crystal  symmetry  system  theory  result  experimental value
IrRhAg2 intermetallic  P3m1  -  PBEsol  elastic constant C13 116.7 GPa; elastic constant C33 296.1 GPa; elastic constant C44 44.16 GPa; Drude plasma energy (mean over directions) 5.710 eV; Drude plasma energy (in the basal plane) 6.149 eV; Drude plasma energy (along c) 4.711 eV  -
palladium telluride PdTe2  P-3m1  -  PBEsol  elastic constant C13 48.34 GPa; elastic constant C33 82.90 GPa; elastic constant C44 32.56 GPa; Poisson's ratio (Hill average) 0.306; longitudinal speed of sound in a polycrystal 3.634 km/s; transverse speed of sound in a polycrystal 1.920 km/s  -
BAl2P2As  I-4m2  -  PBEsol  elastic constant C13 68.40 GPa; elastic constant C33 183.8 GPa; elastic constant C44 60.06 GPa; Poisson's ratio (Hill average) 0.269; Vickers hardness (empirical estimate) 8.042 GPa; longitudinal speed of sound in a polycrystal 7.366 km/s  -
potassium lanthanum sulfide KLaS2  R-3m  -  PBEsol  elastic constant C13 23.42 GPa; elastic constant C33 56.40 GPa; elastic constant C44 22.24 GPa; Poisson's ratio (Hill average) 0.253; longitudinal speed of sound in a polycrystal 4.504 km/s; transverse speed of sound in a polycrystal 2.590 km/s  -
YGa2  P6/mmm  -  PBEsol  elastic constant C13 46.73 GPa; elastic constant C33 96.03 GPa; elastic constant C44 62.90 GPa; Drude plasma energy (mean over directions) 4.891 eV; Drude plasma energy (in the basal plane) 5.165 eV; Drude plasma energy (along c) 4.289 eV  -
2H-AlN  -  at 6 GPa  PBEsol  elastic constant C13 130.6 GPa; elastic constant C33 374.3 GPa; elastic constant C44 112.3 GPa; Poisson's ratio (Hill average) 0.274; longitudinal speed of sound in a polycrystal 10.72 km/s; transverse speed of sound in a polycrystal 5.981 km/s  AlN (P63mc) at ambient pressure: C13 = 98.9 GPa (single crystal, 300 K), C33 = 389 GPa, Poisson's ratio = 0.25 (ceramic, 298 K), longitudinal speed of sound = 10.72 km/s (ceramic, hot pressed, 2 um grains, 1% voids), transverse speed of sound = 6280 m/s (ceramic); AlN (wurtzite, P63mc) at ambient pressure: C44 = 120 GPa (300 K)
scandium gallium aluminum nitride ScGaAlN3  P3m1  -  r²SCAN  elastic constant C13 91.99 GPa; elastic constant C33 541.2 GPa; elastic constant C44 127.9 GPa; Poisson's ratio (Hill average) 0.241; longitudinal speed of sound in a polycrystal 9.143 km/s; transverse speed of sound in a polycrystal 5.341 km/s  -
ScGaAl2N4  I-4  -  PBEsol  elastic constant C13 152.3 GPa; elastic constant C33 228.9 GPa; elastic constant C44 116.4 GPa; Poisson's ratio (Hill average) 0.312; longitudinal speed of sound in a polycrystal 8.409 km/s; transverse speed of sound in a polycrystal 4.398 km/s  -
TiSiC2  P-4m2  -  PBE  elastic constant C13 134.8 GPa; elastic constant C33 306.0 GPa; elastic constant C44 73.43 GPa; Poisson's ratio (Hill average) 0.315; longitudinal speed of sound in a polycrystal 9.098 km/s; transverse speed of sound in a polycrystal 4.730 km/s  -
gallium aluminum oxide GaAlO3  R3m  +0.5% biaxial strain in the (0001) plane  PBE+D3(BJ)  elastic constant C13 91.31 GPa; elastic constant C33 67.44 GPa; elastic constant C44 52.97 GPa; energy relative to the unstrained cell 0.490 meV/atom; mean in-plane stress, positive in tension 1.135 GPa; Poisson's ratio (Hill average) 0.317  -
wurtzite CdS  -  -  PBEsol  elastic constant C13 45.42 GPa; elastic constant C33 95.87 GPa; elastic constant C44 14.98 GPa; Poisson's ratio (Hill average) 0.372; longitudinal speed of sound in a polycrystal 4.188 km/s; transverse speed of sound in a polycrystal 1.893 km/s  C13 = 48 GPa (greenockite, single crystal), C33 = 93.7 GPa (300 K), C44 = 14.7 GPa (hexagonal, single crystal, 293 K, ultrasonic), Poisson's ratio = 0.364 (isotropic average of measured elastic constants), longitudinal speed of sound = 4.5 km/s (300 K), transverse speed of sound = 1800 m/s (hexagonal, point group 6mm, single crystal, shear mode)
barium magnesium antimonide BaMg2Sb2  P-3m1  -  PBEsol  elastic constant C13 22.96 GPa; elastic constant C33 68.04 GPa; elastic constant C44 29.09 GPa; Poisson's ratio (Hill average) 0.233; longitudinal speed of sound in a polycrystal 4.051 km/s; transverse speed of sound in a polycrystal 2.391 km/s  -
yttrium tantalum oxide YTaO4  I41/amd  -  PBEsol  elastic constant C13 85.19 GPa; elastic constant C33 264.4 GPa; elastic constant C44 29.33 GPa; Poisson's ratio (Hill average) 0.359; longitudinal speed of sound in a polycrystal 5.508 km/s; transverse speed of sound in a polycrystal 2.581 km/s  -
AlB2-type NbB2  P6/mmm  -  PBEsol  elastic constant C13 193.3 GPa; elastic constant C33 471.7 GPa; elastic constant C44 235.9 GPa; Poisson's ratio (Hill average) 0.205; longitudinal speed of sound in a polycrystal 9.276 km/s; transverse speed of sound in a polycrystal 5.649 km/s  -
α-Sc  -  -  PBEsol  elastic constant C13 29.74 GPa; elastic constant C33 106.1 GPa; elastic constant C44 32.36 GPa; Drude plasma energy (mean over directions) 3.946 eV; Drude plasma energy (in the basal plane) 3.220 eV; Drude plasma energy (along c) 5.096 eV  C13 = 29.5 GPa (single crystal, 300 K), C33 = 106.9 GPa (α, hcp, 300 K), C44 = 27.7 GPa (single crystal)
NbRh2Al intermetallic  P4/mmm  -  PBEsol  elastic constant C13 171.5 GPa; elastic constant C33 350.1 GPa; elastic constant C44 134.2 GPa; Poisson's ratio (Hill average) 0.287; longitudinal speed of sound in a polycrystal 6.362 km/s; transverse speed of sound in a polycrystal 3.476 km/s  -
ZnSiN2  P3m1  -  PBEsol  elastic constant C13 92.95 GPa; elastic constant C33 405.2 GPa; elastic constant C44 73.65 GPa; Poisson's ratio (Hill average) 0.282; longitudinal speed of sound in a polycrystal 8.032 km/s; transverse speed of sound in a polycrystal 4.428 km/s  -
Al2AsSb  P-4m2  +0.75% biaxial strain in the (001) plane  PBEsol  elastic constant C13 44.97 GPa; elastic constant C33 87.67 GPa; elastic constant C44 42.77 GPa; energy relative to the unstrained cell 0.820 meV/atom; mean in-plane stress, positive in tension 0.677 GPa; Poisson's ratio (Hill average) 0.264  -
smithsonite (ZnCO3)  R-3c  -  PBEsol  elastic constant C13 81.99 GPa; elastic constant C33 156.2 GPa; elastic constant C44 43.39 GPa; Poisson's ratio (Hill average) 0.315; longitudinal speed of sound in a polycrystal 6.782 km/s; transverse speed of sound in a polycrystal 3.522 km/s  -
TiAgAl2  P4/mmm  -  PBEsol  elastic constant C13 91.55 GPa; elastic constant C33 165.7 GPa; elastic constant C44 81.77 GPa; Drude plasma energy (mean over directions) 4.416 eV; Drude plasma energy (in the basal plane) 4.043 eV; Drude plasma energy (along c) 5.081 eV  -
GaAl2As2Sb  I-4m2  -  PBEsol  elastic constant C13 47.29 GPa; elastic constant C33 97.05 GPa; elastic constant C44 44.54 GPa; Poisson's ratio (Hill average) 0.265; Vickers hardness (empirical estimate) 5.367 GPa; longitudinal speed of sound in a polycrystal 5.029 km/s  -
2H-SnS2  -  -  PBE+D3(BJ)  elastic constant C13 13.81 GPa; elastic constant C33 29.63 GPa; elastic constant C44 11.15 GPa; Poisson's ratio (Hill average) 0.234  C33 = 39 GPa (2H (also labelled 1T), trigonal berndtite, single crystal, 295 K, rho*v_L^2 from time-domain Brillouin scattering velocity)
zircon-type CaCrO4  -  -  PBEsol  elastic constant C13 47.53 GPa; elastic constant C33 187.7 GPa; elastic constant C44 32.41 GPa; Poisson's ratio (Hill average) 0.331; longitudinal speed of sound in a polycrystal 6.051 km/s; transverse speed of sound in a polycrystal 3.039 km/s  -
cassiterite (SnO2)  -  -  PBEsol  elastic constant C13 142.9 GPa; elastic constant C33 402.6 GPa; elastic constant C44 88.78 GPa; Poisson's ratio (Hill average) 0.302  C13 = 155.5 GPa (single crystal), C33 = 449 GPa (single crystal, ultrasonic pulse superposition), C44 = 103.7 GPa (single crystal), Poisson's ratio = 0.29 (298 K)